First-principles data

Sr2TiRuO6 in P4/mmm / MACE-MPA-0 (machine-learned potential) / atomic volume: 12 Å3/atom
CdHgSSe in P3m1, (0001)-plane biaxial strain: -3%, cell clamped out of plane / PBEsol / lowest Γ-point phonon frequency excluding acoustic modes (imaginary reported as negative): 21.23 1/cm
KLiTaNbSe6 in R3 / LDA / electron band mass: 0.44 m0
GeSi7 in Pmm2, +3% shear strain between [100] and [010] / GFN1-xTB (tight binding) (remark: without LO-TO splitting) / highest phonon wavenumber at q = 0 (without LO–TO splitting): 442 1/cm
B<sub>2</sub>AlP<sub>2</sub>As in P3m1 / MACE-MPA-0 (machine-learned potential) / atomic volume: 15 Å3/atom
TlI, sheet, +3% biaxial strain in its plane / PBE0@PBE / ionization potential: 6.3 eV
C, sheet, +2% biaxial strain in its plane / PBEsol (remark: doubtful: the pseudopotential, basis or grid may have caused an error) / elastic strain energy: 23.79 meV atom⁻¹
Na<sub>3</sub>As in Fm-3m, uniaxial strain ∥ [110]: -0.5% / optB88-vdW / elastic strain energy: 0.048 meV atom⁻¹ / applied uniaxial stress (σ > 0 for tension): -0.142 GPa
Hg4S2SeTe in Pmmm / SevenNet-0 (machine-learned potential) / lowest Γ-point phonon frequency excluding acoustic modes (imaginary reported as negative): -162.8 1/cm
YAlN<sub>2</sub> in P-6m2 / r2SCAN / electron band mass: 0.18 m0
RuFeS<sub>4</sub> in P2/m / PBEsol (remark: doubtful) / static dielectric constant κ: 24
NaY2Zn8In in Pmm2 / PBE / atomic volume: 19 Å3/atom
Co<sub>2</sub>NiSi<sub>6</sub> in P-3m1, pressure: 4 GPa / GFN1-xTB (tight binding) / atomic volume: 14 Å3/atom
Al<sub>2</sub>O<sub>3</sub> in Fdd2 / HSE03 / calculated direct band gap: 5.884 eV; vs measured: Al2O3 (sapphire, R-3c): band gap = 9.0 eV
Ge2Sb2Te5 in Cm / PBEsol / formation enthalpy: -0.1 eV atom⁻¹; vs measured: Ge2Sb2Te5 (layered tetradymite-like, P-3m1): formation enthalpy = -0.1107 eV/atom (298 K, silver-saturated, extrapolated from 455-505 K, EMF of galvanic cells)
beta-InSe / PBE+D3(BJ) / atomic volume: 29 Å3/atom
SrTi<sub>2</sub>SnS<sub>6</sub> in P4/mmm / vdW-DF / atomic volume: 23 Å3/atom
In<sub>2</sub>GaN<sub>2</sub>Sb in P3m1 / PET-MAD-S 1.6 (machine-learned potential) / atomic volume: 19 Å3/atom
RuCoPtNi in Pmmm / PET-OMat-S (machine-learned potential) (remark: without LO-TO splitting) / highest phonon wavenumber at q = 0 (without LO–TO splitting): 231 1/cm
GeSi<sub>2</sub> in Imm2, pressure: 0.5 GPa / GFN1-xTB (tight binding) (remark: without LO-TO splitting) / highest phonon wavenumber at q = 0 (without LO–TO splitting): 439 1/cm
wurtzite BP in P63mc, -1.5% uniaxial strain along [11-20] / MACE-MPA-0 (machine-learned potential) / elastic strain energy: 2.256 meV atom⁻¹ / applied uniaxial stress (σ > 0 for tension): -4.084 GPa
Rb<sub>2</sub>Mg<sub>2</sub>SbBi in P4mm, uniaxial strain ∥ [001]: -2% / GLLB-SC / calculated band gap: 2.2 eV
Mg<sub>3</sub>Zn<sub>2</sub>O<sub>5</sub> in C2/m, uniaxial strain ∥ [001]: -3% / rigid-ion Morse (force field) / elastic strain energy: 7.207 meV atom⁻¹ / applied uniaxial stress (σ > 0 for tension): -8.088 GPa
Pb<sub>3</sub>ZrHf<sub>2</sub>O<sub>9</sub> in Cmmm / mBJ (remark: doubtful) / hole effective mass (harmonic mean over directions): 0.629 m0
GaAlN<sub>2</sub> in P3m1 / PBE / calculated band gap: 2.7 eV
BiVTe<sub>4</sub> in Pmn2<sub>1</sub> / PBE+D3(BJ) / formation enthalpy: -0.1 eV atom⁻¹
CrN in I4/mmm / optB86b-vdW / S-wave velocity of the polycrystalline material: 4.823 km/s / θ<sub>D</sub> from elastic constants: 776.6 K
PdCuIn<sub>4</sub> in I422 / MACE-MPA-0 (machine-learned potential) / Hill-averaged shear modulus G<sub>H</sub>: 21.19 GPa / isotropic Young's modulus in the Voigt–Reuss–Hill (VRH) scheme: 57.53 GPa / elastic constant C<sub>11</sub>: 101.5 GPa / elastic constant C<sub>12</sub>: 58.37 GPa / elastic constant C<sub>13</sub>: 49.07 GPa / elastic constant C<sub>33</sub>: 92.42 GPa
GeTaVS<sub>6</sub>, 2D sheet, in-plane uniaxial ε = +1.5%, ⊥ shortest lattice translation / LDA / electron affinity (EA): 5.6 eV
Li<sub>2</sub>InGaO<sub>4</sub> in P2/m / PBEsol (remark: doubtful) / hole effective mass (harmonic mean over directions): 1.218 m0
rock-salt BaSe / PBEsol / static dielectric constant κ: 14; vs measured: static permittivity = 10.7
C15 CaAl<sub>2</sub> / r2SCAN / near-Fermi-level density of states (DOS, window half-width ≈ 0.2 eV): 0.430 states/eV per atom / ΔE relative to P6/mmm: -81.07 meV atom⁻¹